karrooite (MgTi2O5) [Cmcm]
functional: PBE
a-axis length: 3.750 Å
unit cell dimension b: 9.813 Å
c-axis length: 10.122 Å
lab value: a = 3.745, b = 9.749, c = 9.991 Å (powder XRD, on the paper's own axes)

ZnSc₂S₄ thiospinel
functional: optB88-vdW
a-axis length: 10.512 Å
lab value: a = 10.483 Å (spinel)

AlSb [F-43m]
functional: MS2
a-axis length: 6.184 Å
lab value: a = 6.135 Å (zinc blende)

PtSe₂ [P-3m1]
functional: r2SCAN+rVV10
a-axis length: 3.729 Å
c-axis length: 5.271 Å
lab value: a = 3.728, c = 5.081 Å (Cd(OH)2 type, 293 K, X-ray powder diffraction)

vacancy-ordered double perovskite Rb₂TeBr₆
functional: r²SCAN
a-axis length: 10.874 Å
lab value: a = 10.713 Å (X-ray diffraction)

LaPd2As2 [I4/mmm]
functional: BLYP
a-axis length: 4.467 Å
c-axis length: 10.686 Å

Cr [Im-3m]
functional: vdW-DF-cx
a-axis length: 2.826 Å
lab value: a = 2.885 Å (annealed, X-ray diffraction)

L10 TiAl
functional: optB86b-vdW
a-axis length: 2.806 Å
c-axis length: 4.061 Å
lab value: TiAl (tetragonal P4/mmm): a = 2.826, c = 4.074 Å (phase in multiphase Dy-doped Ti-Al alloy, XRD Rietveld refinement)

NaBH₄ [P4₂/nmc]
functional: LAK
a-axis length: 4.282 Å
c-axis length: 5.781 Å
lab value: a = 4.332 Å (low-temperature tetragonal, below 190 K, X-ray diffraction)

CsSmGeSe₄ [P2₁2₁2₁]
functional: PBEsol
a-axis length: 6.711 Å
unit cell dimension b: 7.019 Å
c-axis length: 18.263 Å
lab value: a = 6.707, b = 7.067, c = 18.334 Å (298 K, diffraction, on the paper's own axes)

rock-salt BaS
functional: r2SCANh
a-axis length: 6.425 Å
lab value: a = 6.38 Å (cF8)

Tl₂TeBr₆ [P4/mnc]
functional: HSEsol
a-axis length: 7.299 Å
c-axis length: 10.951 Å
lab value: a = 7.468, c = 10.682 Å (diffraction)